Calculated properties

formula & symmetry & case & method & average volume per atom [A^3/atom] & observed \\
\hline
ZnCu$_2$GeSTe$_3$ & Amm2 & pressure: 3 GPa & WC & 24 & - \\
Zr$_2$Si & I4/mcm & uniaxial strain ∥ [001]: +0.75% & r²SCAN & 19 & unstrained Zr2Si (I4/mcm): volume = 19.29 Å³/atom (diffraction) \\